Formula; Symmetry; Case; experimental value; Functional; Remark; Cell volume per atom [Å^3/atom]
Sn2GeS2Se4; P3m1; -; -; optB88-vdW; -; 24.9
LiAgGa2Te4; I-4; +3.6% uniaxial strain along [110]; -; PET-OMat-S (machine-learned potential); -; 31.6
KLaGe2O6; Imm2; -; -; LC-ωPBE; doubtful; 10.8
Nb2Ru6B; Fm-3m; -; -; r²SCAN; -; 13.7
Ga4NAs2Sb; I-42m; -; -; HSE; -; 20.5
MgAgAl4; C2/m; -; -; vdW-DF; -; 18.5
C15 TaV2; Fd-3m; uniaxially strained by -2% along [110]; unstrained TaV2 (Fd-3m): volume = 15.29 Å³/atom (diffraction); HISS; -; 14.6
MgSc3Ru2; P4/mmm; -; -; HSE; -; 18.9
Ba2HfS2Se2; I4/mmm; (001)-plane biaxial strain: +2.4%; -; rVV10+SOC; -; 30.3
Rb3KI4; Cmmm; -2% biaxial strain in the (001) plane; -; SCAN+rVV10; -; 46.3
Ta3Mo5; C2; -; -; HSE; -; 16.2
Ti4InGa; C2/m; -; -; MACE-MPA-0 (machine-learned potential); -; 17.4
Ti5Cu; Cmmm; -; -; GGA-PBEsol; -; 15.6
CoFCl; P21/m; -; -; DFT-LDA; doubtful: it relaxed to a cell whose proportions differ from the given one's by over 8%; 14.0
VNb2; I4/mmm; -; -; SCAN+rVV10; -; 16.2
antiperovskite Li3SeH; -; -; -; HSE; -; 12.0